Task: estimate the GGA-PBE result for 8H-SiC (under biaxial strain of -1.5% in the (10-10) plane).
Answer: calculated Eg^dir 2.796 eV
As measured, unstrained SiC (3C, F-43m) has a smallest direct gap of 6.0 eV (298 K).

Q: What does HSE06@PBE give for Ga3AlAs3Sb in No. 8 ([010]–[100] shear strain: +5.4%)?
A: The calculated Eg^dir is 0.979 eV.

Q: What does GGA-PBEsol give for AsNbO4 in Cmmm?
A: The calculated Eg^dir is 0.593 eV.

Q: What does GW (G0W0 from LDA) give for AgScF4 in No. 123 (at a pressure of 16 GPa)?
A: The calculated Eg^dir is 4.808 eV.

Task: estimate the GGA-PBE result for In2Ga5AlN8 in Cm.
Answer: calculated Eg^dir 1.028 eV

Task: estimate the HSE06@PBE result for NaGaO2 in No. 194.
Answer: calculated Eg^dir 2.834 eV

Q: What does HSE06@PBE give for a two-dimensional (2D) nanosheet of Pb3GeSe4?
A: The calculated Eg^dir is 1.474 eV.

Task: estimate the PBE0@PBE result for ZrO2 in P42/nmc (-2.4% biaxial strain in the (001) plane, other dimensions held).
Answer: calculated Eg^dir 7.059 eV
As measured, ZrO2 (tetragonal, P42/nmc) has a smallest direct gap of 5.87 eV (film, nanostructure, 5 nm layers in Al2O3 nanolaminate, Al2O3 absorption subtracted, optical transmission and reflection).

Q: What does HSE06@PBE give for GaAl2P3 in No. 156?
A: The calculated Eg^dir is 2.842 eV.

Task: estimate the GFN1-xTB (tight binding) result for B2NP in No. 160 (under biaxial strain of -0.8% in the (11-20) plane).
Answer: calculated Eg^dir 1.298 eV

Q: What does HSE give for Hf3ZrSe8 in No. 12 (under biaxial strain of -2% in the (100) plane)?
A: The calculated Eg^dir is 0.966 eV.

Q: What does HSE give for Ba2SrWO6 in No. 148 (uniaxial [0001] strain of -0.5%)?
A: The calculated Eg^dir is 4.468 eV.

Task: estimate the HSE06@PBE result for SiP2O7 in No. 176 (under biaxial strain of +1.5% in the (0001) plane).
Answer: calculated Eg^dir 8.000 eV

Q: What does r²SCAN give for HfSnSe4 in No. 74 (remark: doubtful: the gap is so narrow that the bands may be crossed or inverted)?
A: The calculated Eg^dir is 0.021 eV.

Q: What does HSE give for YGaN2 in No. 166 (with the lattice vectors of ScGaN2)?
A: The calculated Eg^dir is 3.555 eV.

Q: What does MS2 give for In3GaTe4 in No. 97?
A: The calculated Eg^dir is 0.239 eV.

Q: What does r²SCAN give for HgZnS2 in P3m1?
A: The calculated Eg^dir is 0.860 eV.

Task: estimate the PBE0 result for Sn2CSi5 in No. 35 (uniaxial [010] strain of -0.75%) (remark: doubtful: the k-points may have missed a band edge, or a crossing of bands).
Answer: calculated Eg^dir 0.407 eV

Q: What does PBEsol0 give for PbAs2S4 in Pnma (+0.75% biaxial strain in the (010) plane)?
A: The calculated Eg^dir is 2.267 eV.

Task: estimate the GGA-PBEsol result for InGaP2 in No. 31.
Answer: calculated Eg^dir 0.944 eV
Experimentally, Ga0.5In0.5P (alloy, F-43m) has a band gap of 1.98 eV.

Q: What does GW (G0W0 from PBE) give for TiSiO4 in No. 65?
A: The calculated Eg^dir is 2.870 eV.

Task: estimate the GW (G0W0 from PBE) result for elpasolite Na2LiAlH6.
Answer: calculated Eg^dir 5.014 eV

Q: What does HSEsol give for Y2Al3BN6 in No. 8?
A: The calculated Eg^dir is 3.409 eV.

Task: estimate the HSE result for CaPbSn2O6 in No. 123.
Answer: calculated Eg^dir 3.841 eV

Task: estimate the MS2 result for CdI2-type SnSe2.
Answer: calculated Eg^dir 1.213 eV
In experiments on SnSe2 (P-3m1), the smallest direct gap is 1.62 eV (CdI2 type (C6), direct transition, optical absorption).

Q: What does PBE0@PBE give for LiNbO3 in No. 38?
A: The calculated Eg^dir is 5.869 eV.
In the lab, LiNbO3 (R3c) shows a smallest direct gap of 3.8 eV (single crystal, optical absorption).

Task: estimate the r²SCAN result for TaIrO4 in No. 14 (at a pressure of 5 GPa).
Answer: calculated Eg^dir 1.076 eV

Task: estimate the GLLB-SC result for a sheet of PbO (-2% biaxial strain in its plane).
Answer: calculated Eg^dir 5.243 eV

Q: What does r2SCAN+rVV10 give for SrPbZr2O6 in No. 123?
A: The calculated Eg^dir is 3.587 eV.

Q: What does LDA give for MgZn2PAs in P3m1 (remark: doubtful: the gap is so narrow that the bands may be crossed or inverted)?
A: The calculated Eg^dir is 0.926 eV.

Q: What does HSE06@PBE give for MgZnO2 in No. 115?
A: The calculated Eg^dir is 3.737 eV.
Experimentally, MgZnO2 (alloy, P63mc) has a band gap of 4.5 eV (film).

Task: estimate the PBE+D3(BJ) result for CaCu2O2 in I41/amd (+2% biaxial strain in the (001) plane).
Answer: calculated Eg^dir 1.703 eV